Simulation summary

Compound, Space group, Case, Theory, Remark, Result, lab value
CsBrF, I4/mmm, -, r²SCAN, -, enthalpy of formation -1.96 eV atom⁻¹, -
HfSeS, F4̄3m, (100) surface plane, r²SCAN+rVV10, -, ionization energy 5.83 eV, -
HgHf₂CS₂, R3̄m, -, r²SCAN+rVV10, -, magnetic moment per atom 0.00 μ_B/atom, -
NaLiCO₃, C2/m, -, HSE, -, computed VBM–CBM gap 6.83 eV, -
BaZnCl4, Pnna, -, r²SCAN, -, computed Eg^dir 5.39 eV, -
"MoSe2, doped with 10^20.7 cm⁻³ Nb, grown at 1100 °C with anion share 0.72 and 10^−4 bar of hydrogen, annealed at 675 °C", -, -, r²SCAN, an upper limit, log₁₀(compensating charge density/cm⁻³) 12, -
CuGa, C2/m, (010) surface plane, "learned potential, on a structure that it relaxed and DFT didn't", -, adsorption energy of atomic hydrogen with the structure optimized and evaluated by a machine-learning potential -0.11 eV; MLIP adsorption energy of CH₃ (MLIP-relaxed structure) 0.67 eV; difference in adsorption energies (H minus CH₃) from geometry optimisation with a machine-learned force field -0.78 eV, -
LAU-type SiO2 with 0 CF2 bridges, -, -, "PBE perturbation theory for the electronic part and Born charges, with r²SCAN-D4 force constants", -, static dielectric constant 3.22, -
AlB2-type ZrB2, P6/mmm, -, r²SCAN, -, D_calc 6.07 g/cm³; ΔE vs. competing phases -279 meV atom⁻¹; cohesive energy 7.09 eV atom⁻¹; density of states at the Fermi level 0.09 per eV per atom, "density = 6.09 g/cm³ (hexagonal, from X-rays), cohesive energy = 7.11 eV per atom (hexagonal, atomization energy from thermochemical data at 298 K)"
Cu₃BrCl₂, Imm2, -, r²SCAN, -, mean atomic volume 20.3 Å^3/atom, -
CaAl₂Ge₂, P3̄m1, -, GGA-PBE, -, magnetic moment per atom 0.00 μ_B/atom, -
CsLu₂In₃, I4/mmm, (001) surface plane, GGA-PBE, -, surface energy per unit area 0.05 J/m², -
moncheite (PtTe₂), -, -, r²SCAN+rVV10, -, D_calc 9.97 g/cm³; ΔE vs. competing phases -80 meV atom⁻¹; cohesive energy 4.14 eV atom⁻¹; density of states at the Fermi level 0.40 per eV per atom, density = 10.16 g/cm³ (moncheite)
HgAlF₅, C2/c, -, r²SCAN, -, magnetic moment per atom 0.00 μ_B/atom, -
PrCoGe, P4/nmm, -, r²SCAN, 4f levels left out, computed VBM–CBM gap 0.00 eV, -
AlH₃, R3̄c, -, HSE, -, computed VBM–CBM gap 3.51 eV, "optical gap = 3.72 eV (powder, UV-vis diffuse reflectance absorption edge)"